Calculated properties

Calculations on orthorhombic NbTaSiGe (space group Pmm2) with GGA-PBEsol yield an average DOS within approximately ±0.2 eV of the Fermi level of 0.399 states/eV per atom.
Calculations on L21 SnFeRu2 with LDA (VWN) yield an average DOS within approximately ±0.2 eV of the Fermi level of 0.783 states/eV per atom, a mean magnitude of the group velocity on the Fermi surface of 3.096 10⁵ m/s, an electron spin polarization in an energy window around EF of 44.57 % and a maximum spin magnetic moment on a single atom of 3.003 μ_B. In the lab, it shows an ordered moment of 3.16 μB (for Fe, at 15 K, by neutron diffraction, on a powder).